First-principles data

We ran HSE06@PBE on InAl2GaSe6 (Cm) and found that its computed minimum direct energy gap is 1.079 eV.
When Pb2SbBr (P3m1) is calculated with PBE, the volume per atom is 40 Å³/atom.
When InGaS2 (P63mc) is calculated with PET-OMAD-S+D3(BJ) (machine-learned potential), the Voigt–Reuss–Hill shear modulus is 21.50 GPa, the Hill Young's modulus EH is 54.97 GPa, the C11 is 95.38 GPa, the C12 is 34.76 GPa, the C13 is 18.05 GPa and the C33 is 57.01 GPa.
When LiZnP (F-43m) (+0.75% uniaxial strain along [110]) is calculated with GW (G0W0 from PBE), the computed electronic band gap is 1.7 eV. In the lab, unstrained LiZnP (F-43m) shows a band gap of 2.04 eV (optical measurement at room temperature).
We ran r2SCAN+rVV10 on hcp La (P6_3/mmc) and found that its bulk elastic modulus is 25 GPa. Experimentally, La (α, P63/mmc) has a bulk modulus of 27.9 GPa (298 K).
When MnFe2Pt4Ni5 (Pmm2) (biaxial ε∥ = -1%, (100) plane) is calculated with LDA, the maximum first-shell bond length around iron is 2.661 angstrom and the strain perpendicular to the (100) plane is 1.219 %.
We ran rigid-ion Morse (force field) on TiGeO4 (P-421m) (-2.25% biaxial strain in the (001) plane) and found that its strain-induced change in total energy is 15.71 meV per atom and its average of the two in-plane principal stresses (tension taken as positive) is -11.66 GPa.
We ran PBEsol on wurtzite ZnO (P63mc) (+1.5% uniaxial strain along [11-20], other dimensions held) (remark: without LO-TO splitting) and found that its highest Γ-point phonon frequency is 519 cm⁻¹. Experimentally, ZnO (P63mc) has a highest zone-centre phonon of 552 cm⁻¹ (the silent B1 mode, at 10 K, by inelastic neutron scattering, on a single crystal).
We ran PBEsol on InAlGa2S6 (Cm) and found that its volume per atom is 20 Å³/atom.
When a 2D slab of PdTa2S4Se2 is calculated with PBE, the unit cell dimension a is 3.311 angstrom, the cell length b is 18.68 angstrom, the avg. NN distance rNN is 2.453 angstrom, the thickness t measured between outermost atomic centres is 3.651 angstrom, the shortest Ta nearest-neighbour distance is 2.488 angstrom and the maximum first-shell bond length around tantalum is 2.762 angstrom.
We ran SevenNet-l3i5 (machine-learned potential) on Ge7Sn (P3m1) (+1.5% biaxial strain in the (0001) plane) and found that its strain-induced change in total energy is 3.097 meV per atom and its average of the two in-plane principal stresses (tension taken as positive) is 1.286 GPa.
When Sr3Pt2S7 (C2/m) (P = 1 GPa) is calculated with PBEsol, the volume per atom is 21 Å³/atom.
When Cr2MnFe (P4/mmm) is calculated with LAK (remark: doubtful: it includes the strain energy of another functional's geometry), the heat of formation is 0.8 eV/atom.
When RbCaF3 (Pm-3m) is calculated with LDA, the lowest Γ-point phonon frequency excluding acoustic modes (imaginary reported as negative) is 56.83 cm⁻¹.
When TiO2 (P3_121) is calculated with Buckingham (force field), the volume per atom is 21 Å³/atom. Measurements on TiO2 (P42/mnm) find a volume of 10.41 Å³/atom (diffraction).
We ran GW (G0W0 from PBE) on 1T-SnSe2 (P-3m1) (+1.8% shear, axes [1-100] and [0001]) and found that its computed electronic band gap is 1.1 eV. In the lab, unstrained SnSe2 (trigonal, P-3m1) shows a band gap of 0.97 eV (indirect).
When CoCu (Pmmn) is calculated with PET-OMat-S (machine-learned potential), the volume per atom is 11 Å³/atom.
When cubic BaF2 (Fm-3m) (-2% biaxial strain in the (110) plane) is calculated with PW91, the lowest Γ-point phonon frequency excluding acoustic modes (imaginary reported as negative) is 171.0 cm⁻¹.
When In3ScO6 (R-3) (R-3 atomic arrangement with 12% mixed pairs) is calculated with PBEsol, the heat of formation is -2.1 eV/atom.
When CsRbCd2F6 (Fm-3m) (+1% axial strain in the [111] direction) is calculated with PBE, the conduction-band effective mass is 0.42 mₑ.
When CrF2 (P2_1/c) (biaxial ε∥ = -1.2%, (100) plane) is calculated with r2SCAN0, the computed electronic band gap is 4.9 eV.
We ran PW91 on TaCo3 (Pm-3m) (same cell size and shape as TaRu3) and found that its density of states N(E) averaged over approximately EF ± 0.2 eV is 1.046 states/eV per atom, its Fermi-surface average of vF is 1.917 10⁵ m/s, its near-EF spin polarization is -93.58 %, its Voigt–Reuss–Hill shear modulus is 52.48 GPa, its Hill Young's modulus EH is 130.2 GPa and its C11 is 121.7 GPa.
When GaAlO3 (Cm) (biaxial ε∥ = +1.6%, (001) plane) is calculated with HSE06@PBE, the computed minimum direct energy gap is 4.615 eV. In the lab, GaAlO3 (alloy, R-3c) shows a band gap of 6.45 eV (film, XPS energy-loss onset).
We ran PBEsol on hexagonal diamond Si and found that its volume per atom is 20 Å³/atom. In experiments on Si (Fd-3m), the volume is 20.02 Å³/atom (298 K, diffraction).